When SrCaZr2O6 [No. 99] is calculated with MACE-MPA-0+D3(BJ) (machine-learned potential), the volume is 15 Å³/atom.
We ran DFT-PBE on WAg [No. 221] (pressurized to 2 GPa) and found that its volume is 16 Å³/atom.
We ran DFT-PBEsol on In2GaAs2Sb [No. 8] (+1.6% (100) biaxial strain) and found that its volume is 29 Å³/atom.
When Li4BaMgSi2 [No. 25] is calculated with DFT (LDA), the volume is 20 Å³/atom.
When Ga2NP [P3m1] (-0.5% biaxial strain in the (0001) plane) is calculated with DFT (LDA), the volume is 15 Å³/atom.
We ran GFN1-xTB (tight binding) on Zr2Se3S [No. 8] (remark: doubtful: it relaxed to a cell whose proportions differ from the given one's by over 8%) and found that its volume is 24 Å³/atom.
We ran DFT-PBE on Mn2PtPd3Ni6 [No. 25] and found that its volume is 13 Å³/atom.
We ran PET-OMAD-S (machine-learned potential) on TiMoCN [P3m1] (-2.4% biaxial strain in the (10-10) plane) and found that its volume is 10 Å³/atom.
We ran DFT (LDA) on SrMg [No. 221] (pressurized to 1 GPa) and found that its volume is 32 Å³/atom.
We ran DFT-PBEsol on Pt3TeO6 [No. 146] and found that its volume is 13 Å³/atom.
When Zr3Cu [No. 221] is calculated with EAM (force field), the volume is 20 Å³/atom.
When BST50 (BaSrTi2O6) [No. 38] (uniaxial strain ∥ [001]: -3%) is calculated with PET-OMAD-S+D3(BJ) (machine-learned potential), the volume is 12 Å³/atom.
We ran DFT-PBE on Sr2HfZrO6 [No. 123] and found that its volume is 14 Å³/atom.
We ran MACE-MPA-0 (machine-learned potential) on C15 CaPd2 (pressurized to 4 GPa) and found that its volume is 19 Å³/atom.
When trigonal selenium is calculated with r²SCAN+rVV10, the volume is 27 Å³/atom. Measurements on it find a volume of 27.10 Å³/atom (diffraction).
We ran CHGNet 0.3.0 (machine-learned potential) on titanium (Ti) [No. 229] and found that its volume is 17 Å³/atom. Experimentally, it has a volume of 17.68 Å³/atom (298 K, diffraction).